Simulation summary

Ga2Ti7O6 [C2/m], (40-1) surface / r2SCAN meta-GGA / surface energy: 1.30 J/m2
ordered Hg0.25Zn0.75O [Pmn2_1, orthorhombic] / r²SCANh / net moment: 0.00 μB/atom
Mg2Sn3O8 [P63mc] / Boltzmann equation in r²SCAN+U / share of the lattice thermal conductivity that is tunnelling between modes at 300 K by the Boltzmann equation in r2SCAN+U: 3.18 % / ratio of the lattice thermal conductivity in r2SCAN+U at 300 K in the best direction to that in the worst: 1.95 / lattice thermal conductivity in r2SCAN+U at 300 K in the worst direction: 7.28 W/(m K) / mean width of the phonons, as a share of their frequency, in r2SCAN+U at 300 K: 1.3 % / mean lattice thermal conductivity at 300 K by the Boltzmann equation in r2SCAN+U: 11.91 W/(m K)
Mo9Se11 [P6_3/m, hexagonal] / r2SCAN meta-GGA / bulk modulus: 36 GPa
Cr2Sb2O11 [R32] / HSE06+D3 / scattering efficiency of the strongest Raman line above 50 cm⁻¹ in HSE06: 218.2 10⁻⁹ per cm and steradian / scattering efficiency of all the Raman lines above 50 cm⁻¹, longitudinal ones aside, in HSE06: 1216.2 10⁻⁹ per cm and steradian / share of the strongest Raman line in the spectrum's area, in HSE06: 18 % / highest vibration at Γ, without the longitudinal shift, in HSE06: 1150 cm⁻¹
CaTlPb2 [P4_2/mmc, tetragonal] / r2SCAN meta-GGA / volume: 29.2 Å³/atom
β-trimagnesium diarsenide [P-3m1, trigonal] / r2SCAN meta-GGA / volume: 21.1 Å³/atom; vs experiment: Mg3As2 (Pn-3m): volume 22.70 Å³/atom (diffraction)
Ag2P3 [C2/m, monoclinic] / r2SCAN meta-GGA / electronic permittivity by r2SCAN: 12.49